Simulation summary

Formula; Space group; System; Method; Result; measured
Ti8LiO13; R-3; P = 8 GPa; DFT-PBEsol; "lattice parameter a 7.549 Å; c-axis lattice parameter 13.74 Å; density 4.392 g/cm³; mean nearest-neighbour distance 1.951 Å; shortest center-to-vertex distance in the Li coordination polyhedron 2.707 Å; distance from lithium to the furthest atom in its first coordination sphere 3.404 Å"; -
NiAs-type chromium monotelluride; -; under uniaxial strain of +1% in the [11-20] direction; DFT (r2SCAN); "lattice parameter a 4.120 Å; c-axis lattice parameter 6.426 Å; density 6.266 g/cm³; mean nearest-neighbour distance 2.865 Å; shortest center-to-vertex distance in the Te coordination polyhedron 2.865 Å; distance from tellurium to the furthest atom in its first coordination sphere 2.885 Å"; unstrained CrTe (hexagonal pyrrhotite structure, P63/mmc): a = 3.989, c = 6.224 Å
ZrCu; Pm-3m; (111)-plane biaxial strain: +1.5%; DFT-PBE; "lattice parameter a 3.289 Å; density 7.228 g/cm³; mean nearest-neighbour distance 2.794 Å; shortest center-to-vertex distance in the Zr coordination polyhedron 2.794 Å; distance from zirconium to the furthest atom in its first coordination sphere 2.866 Å; strain along the (111) plane normal -1.341 %"; "unstrained ZrCu (amorphous, metallic glass): density = 7.33 g/cm³; unstrained ZrCu (Pm-3m): a = 3.262 Å (experimental value quoted from Pearson's handbook)"
NbHf2TiO8; Pmmm; (100)-plane biaxial strain: +1.2%; DFT-PBEsol; "lattice parameter a 3.084 Å; b-axis length 6.793 Å; c-axis lattice parameter 6.824 Å; density 7.268 g/cm³; mean nearest-neighbour distance 2.036 Å; shortest center-to-vertex distance in the Hf coordination polyhedron 2.038 Å"; -